Calculated properties

According to HSE06, ordered In0.8Ga0.2As0.2Sb0.8 [R3m] (under 1.5 GPa) has a N(E) within ~0.2 eV of EF of 0.020 states/eV per atom.
According to HSE12, 4H-stannic selenide has a calculated electronic band gap of 1.31 eV. Experimentally, SnSe2 (P-3m1) has a band gap of 1.0 eV.
At the PBEsol+D3(BJ) level, Al7P2As3Sb2 [R3m] shows a calculated electronic band gap of 0.26 eV.
According to vdW-DF3-opt2, Hf3Te2Se [R32] (remark: without LO-TO splitting) has a highest Γ-point phonon frequency of 198 cm^-1.
At the PBEsol level, ordered Zn0.5Mg0.5Se0.25Te0.75 [R3m] shows a Debye temperature derived from elastic moduli of 208.6 K.
According to HSE06, BaMgPH [P63mc] has a calculated electronic band gap of 1.88 eV.
According to PBEsol, NbRuC [P3m1] has a Debye temperature derived from elastic moduli of 381.6 K.
According to r2SCAN, β-gallium sesquioxide [C2/m] (-1% uniaxial deformation along [010]) has a d_max from O to its first coordination shell of 2.063 Å and a ⟨ε⊥⟩ of 0.278 %.
At the SevenNet-0 (machine-learned potential) level, MgY2ScP (magnesium yttrium scandium phosphide) [P4/mmm] shows an average volume per atom of 28.1 Å³/atom.
At the PET-MAD-S 1.6 (machine-learned potential) level, Al2Se3 (dialuminum triselenide) [Cc] (-1% isotropic strain within the (001) plane) shows an average volume per atom of 24.9 Å³/atom. When unstrained Al2Se3 (Cc) is measured, the volume is 24.63 Å³/atom (diffraction).
At the PET-OMat-S (machine-learned potential) level, ordered Cd0.2Zn0.8Te [P3m1] shows a Voigt–Reuss–Hill shear modulus of 18.92 GPa, a Hill-averaged Young's modulus of 49.17 GPa, an elastic stiffness c11 of 66.44 GPa, an elastic stiffness c12 of 31.62 GPa, an elastic stiffness c13 of 22.25 GPa and an elastic stiffness c33 of 82.83 GPa.
According to PBEsol, YCuSi (yttrium copper silicide) [P4/nmm] has a formation energy from the elements of -0.69 eV/atom.
At the r2SCAN level, Mg2CdZn3S6 (magnesium cadmium zinc sulfide) [P3m1] shows a calculated electronic band gap of 2.54 eV.
According to rVV10, Cr2CP2 [R-3m] has a N(E) within ~0.2 eV of EF of 0.882 states/eV per atom, a Voigt–Reuss–Hill shear modulus of 73.43 GPa, a Hill-averaged Young's modulus of 193.2 GPa, a Poisson's ratio νH in the Hill approximation of 0.315, a longitudinal wave speed cL in a polycrystal of 7.223 km s⁻¹ and a transverse acoustic velocity vT in polycrystalline form of 3.751 km s⁻¹.
According to PBEsol, RbIF2 [C2/m] has a density ρ of 3.634 g/cc, an average nearest-neighbor distance of 2.294 Å and a mean interatomic distance between iodine and its 2 nearest neighbouring atoms of 2.111 Å.
According to r2SCAN, Mg5ZnTe6 (magnesium zinc telluride) [P-31m] has a formation energy from the elements of -0.86 eV/atom.
According to PBEsol, BaZnGe (barium zinc germanide) [P63/mmc] has an average volume per atom of 26.6 Å³/atom. Experimentally, it has a volume of 27.68 Å³/atom (diffraction).
At the r2SCAN level, B19 TiNi [Pmma] shows a density ρ of 6.614 g/cc, an average nearest-neighbor distance of 2.522 Å, a lattice constant a of 4.088 Å, a lattice constant b of 2.852 Å, a lattice parameter c of 4.589 Å and an average Ni-site bond length (12 nearest neighbors) of 2.657 Å. Measurements on TiNi (high-temperature phase, Pm-3m) find a density of 6.45 g/cm³ (Nitinol, near-equiatomic).
At the r2SCAN level, the Zr-Ga compound ZrGa2 [P6/mmm] shows an average volume per atom of 17.7 Å³/atom. Measurements on ZrGa2 (Cmmm) find a volume of 17.69 Å³/atom (diffraction).
According to r2SCAN, WVC2 (tungsten vanadium carbide) [P31m] has a density ρ of 10.25 g/cc, an average nearest-neighbor distance of 2.022 Å, a lattice constant a of 5.096 Å, a lattice parameter c of 5.593 Å and a first-shell ⟨d⟩ at the V site of 2.060 Å.
According to r2SCAN, the Mo-Cu compound MoCu2 [R-3m] has an average volume per atom of 13.2 Å³/atom.
At the PBEsol level, the Mg-Ag-Zn compound MgAgZn [I4mm] shows a lowest optical phonon frequency at Γ (imaginary shown as negative) of 131.4 cm^-1.
According to HSE06, In3AlAs2Sb2 [Cmm2] (-1% uniaxial strain along [010]) has a lattice constant a of 8.777 Å, a lattice constant b of 8.733 Å, a lattice parameter c of 6.258 Å, a density ρ of 5.295 g/cc, an average nearest-neighbor distance of 2.610 Å and a min. As–1NN distance of 2.518 Å.
According to MS2, Ta2MoPd [Fm-3m] has a N(E) within ~0.2 eV of EF of 1.036 states/eV per atom and an average band velocity magnitude at EF of 3.627 10⁵ m/s.